DFT results

Task: estimate the evGW0@r2SCAN result for BaSe₂SrTe₂Ti (space group P2₁).
Answer: calculated band gap 3.13 eV

Q: What does PBEsol give for Al₃As₂P (space group I-4m2) (pressurized to 1 GPa)?
A: The calculated band gap is 1.31 eV.

Task: estimate the HSE06 result for Ba2V2Se2OF2 (space group I4/mmm) (-0.75% uniaxial strain along [100]) (remark: not the ground state).
Answer: calculated band gap 1.58 eV

Task: estimate the r2SCAN-L result for MgPt₂Ta (space group Pmm2).
Answer: calculated band gap 0.00 eV

Q: What does PBEsol give for HfZn₂Zr (space group Fm-3m)?
A: The calculated band gap is 0.00 eV.

Task: estimate the HSE06 result for cesium bisulfide (space group P2₁/m).
Answer: calculated band gap 4.21 eV

Task: estimate the AM05 result for CaPt₂SrZn (space group Imm2).
Answer: calculated band gap 0.00 eV

Q: What does GAM give for Au₂CdGeTe₄ (space group I-4)?
A: The calculated band gap is 0.00 eV.

Q: What does optB86b-vdW give for Al₄Fe₅Si (space group P4/mmm) (+3% equibiaxial strain in (110), other strain components zero)?
A: The calculated band gap is 0.00 eV.

Q: What does HISS give for GaPSSe3 (space group P1) (+0.5% biaxial strain in the (001) plane)?
A: The calculated band gap is 3.00 eV.

Task: estimate the DD-RSH-CAM result for Ca3SSe2 (space group P-3m1) (at 0.5 GPa).
Answer: calculated band gap 3.59 eV

Experiment gives unstrained TiAs (P63/mmc) a band gap of 0 eV (metallic, no gap).
Task: estimate the HSE06 result for titanium monoarsenide (space group P-6m2) (-3% equibiaxial strain in (0001), other strain components zero).
Answer: calculated band gap 0.00 eV

Q: What does DD-RSH-CAM give for KAgMgS2 (space group P2/c)?
A: The calculated band gap is 4.17 eV.

Q: What does PBEsol give for AuCuSr₂ (space group R3m)?
A: The calculated band gap is 0.00 eV.

Q: What does HSE06 give for La4Sc (space group R-3m) (at 0.5 GPa)?
A: The calculated band gap is 0.00 eV.

Q: What does PBEsol give for HfZr₄ (space group Immm) ((010)-plane biaxial strain: -1%)?
A: The calculated band gap is 0.00 eV.

As measured, unstrained NOTa (C2/m) has a band gap of 2.03 eV (powder, optical).
Q: What does HSE06 give for gamma-NOTa ((100)-plane biaxial strain: +1.2%)?
A: The calculated band gap is 3.19 eV.

Q: What does mTASK give for Ge₂HgO₆Zn (space group R3)?
A: The calculated band gap is 1.99 eV.

Task: estimate the LDA result for Al₂GaN₂Sb (space group I-4m2) (cell parameters taken from GaAl₂N₂As).
Answer: calculated band gap 0.00 eV

Q: What does PBEsol0+SOC give for AsGa₃In₂Sb₄ (space group Imm2)?
A: The calculated band gap is 0.53 eV.

Q: What does DD-RSH-CAM give for AuCuO₆V₂ (space group R3)?
A: The calculated band gap is 2.43 eV.

Task: estimate the optB86b-vdW result for VNbMoP3 (space group R3).
Answer: calculated band gap 0.00 eV

Task: estimate the HISS result for Y3Au3Ag3Al2Ga (space group Imm2).
Answer: calculated band gap 0.00 eV

Q: What does OFR2 give for antiperovskite InNSc₃ (space group Pm-3m) (-2.4% uniaxial strain parallel to [110])?
A: The calculated band gap is 0.00 eV.